NiTa2O6 (space group P42/mnm) was studied in mBJ, where its maximum local spin moment equals 1.807 μ_B. When it is measured, the ordered moment is 1.93 μB (tri-rutile, for Ni, 2 K, neutron powder diffraction).
Within rVV10, triclinic C₁₂H₁₀CuN₁₂ (space group P-1, no. 2) ((001) biaxial strain, ε = -0.75%) is found to have a maximum local spin moment of 0.616 μ_B, a strain-induced change in total energy of 0.113 meV atom⁻¹ and a mean in-plane stress σ∥ (positive = tensile) of -0.243 GPa.
triclinic AgMnO₂ (space group P-1, no. 2) was studied in PBEsol+SOC, where its maximum local spin moment equals 3.434 μ_B and its largest magnitude of the atomic orbital moment μL equals 0.007 μ_B.
Within vdW-DF-cx, monoclinic C₄H₈CuN₂O₄ (space group P2₁/c, no. 14) (under an applied pressure of 6 GPa) is found to have a maximum local spin moment of 0.579 μ_B.
tetragonal FeSbO₄ (space group I4₁md, no. 109) (FM state) was studied in r²SCAN (remark: doubtful), where its maximum local spin moment equals 2.831 μ_B.
Within DFT-LDA, tetragonal CsRb₂MnO₄ (space group I-42m, no. 121) (under an applied pressure of 0.5 GPa) is found to have a maximum local spin moment of 1.529 μ_B.
monoclinic MnFeV₃O₁₀ (space group C2/m, no. 12) was studied in PBE+U, where its maximum local spin moment equals 4.560 μ_B.
Within PBEsol+U, Cu2P2O7 (space group P21/c) is found to have a maximum local spin moment of 0.725 μ_B.
Within HSE, cubic NpO₂ (space group Fm-3m, no. 225) is found to have a maximum local spin moment of 2.699 μ_B.
calcite-type FeBO₃ was studied in r2SCAN+rVV10, where its maximum local spin moment equals 4.109 μ_B. When it is measured, the ordered moment is 4.7 μB (for Fe, at 77 K).
Within rev-vdW-DF2, MnI3 (space group P63/mcm) (spins up-up-down-down) is found to have a maximum local spin moment of 3.639 μ_B, a relative total energy (ferromagnetic start = 0) of 24.06 meV per Mn atom and a DOS within ~0.4 eV of EF of 0.713 states/eV per atom.
Within HSE03, monoclinic Cr₂HfZr₂S₈ (space group C2/m, no. 12) is found to have a maximum local spin moment of 3.098 μ_B.
Within r²SCAN, MnGeO3 (space group Cmcm) (remark: not the ground state) is found to have a maximum local spin moment of 4.543 μ_B. Experimentally, MnGeO3 (orthopyroxene (enstatite type), Pbca) has an ordered moment of 4.27 μB (for Mn, 4.2 K, first Mn sublattice, neutron diffraction).
monoclinic Li₂CoS₂O₈ (space group P2₁/c, no. 14) was studied in r²SCAN, where its maximum local spin moment equals 2.740 μ_B. In the lab, it shows an ordered moment of 3.33 μB (for Co, 1.85 K, neutron powder diffraction).
Within HSE, β-BiFeO₃ (space group Pnma, no. 62) (under an applied pressure of 4 GPa) (remark: not the ground state) is found to have a maximum local spin moment of 4.238 μ_B. Measurements on BiFeO3 (rhombohedrally distorted perovskite, R3c) at ambient pressure find an ordered moment of 4.11 μB (single crystal, for Fe).
Within HSEsol, monoclinic LiNiI₄ (space group P2/m, no. 10) is found to have a maximum local spin moment of 1.363 μ_B.
Within GGA-PBEsol, cubic Cu₂MnGa (space group Fm-3m, no. 225) (tetrahedral spin order) is found to have a maximum local spin moment of 3.398 μ_B and a relative total energy (ferromagnetic start = 0) of 90.42 meV per Mn atom.
Within TM, orthorhombic Sr₃LaRuZnO₈ (space group Amm2, no. 38) is found to have a maximum local spin moment of 1.914 μ_B.
Within HSE, quadruple perovskite SrCu₃Sn₄O₁₂ is found to have a maximum local spin moment of 0.724 μ_B.
Within DFT-LDA, tetragonal LaCrCl₂F₄ (space group I4/mmm, no. 139) ((001) biaxial strain, ε = +2%) is found to have a maximum local spin moment of 2.647 μ_B, a spin-orbit-induced magnetic anisotropy energy (positive for an easy axis) of 0.005 meV atom⁻¹, a uniaxial magnetocrystalline anisotropy constant Ku (positive for easy axis) of 0.035 MJ/m³, a local orbital moment on the most magnetic species of -0.056 μ_B, a strain-induced change in total energy of 9.985 meV atom⁻¹ and a mean in-plane stress σ∥ (positive = tensile) of 3.886 GPa.
orthorhombic Mg₃MnO₄ (space group Pmmm, no. 47) ((010) biaxial strain, ε = -1.6%) was studied in HSE, where its maximum local spin moment equals 4.352 μ_B.
monoclinic FeI₃ (space group C2/m, no. 12) was studied in r²SCAN, where its maximum local spin moment equals 3.853 μ_B.
Within HSE, WNi7 (space group Fm-3m) (+2.4% uniaxial strain along [111], other dimensions held) (remark: doubtful) is found to have a maximum local spin moment of 1.052 μ_B.
Within GGA-PBEsol, monoclinic BaLaNiSbO₆ (space group Cm, no. 8) (under an applied pressure of 8 GPa) is found to have a maximum local spin moment of 1.533 μ_B.